DFT results

compound, symmetry, system, theory, average volume per atom [A^3/atom], experiment
RuFeTe4, P2/m, +2% uniaxial strain along [010], GGA-PBEsol, 22, -
YAl2GaN4, Cmmm, +4.5% biaxial strain in the (010) plane, PET-OMAD-S (machine-learned potential), 11, -
LaH2F, #191, -2% [11-20] uniaxial strain, GGA-PBEsol, 17, -
hcp magnesium metal, #194, -, PET-OMAD-S (machine-learned potential), 22, volume = 23.79 Å³/atom (diffraction)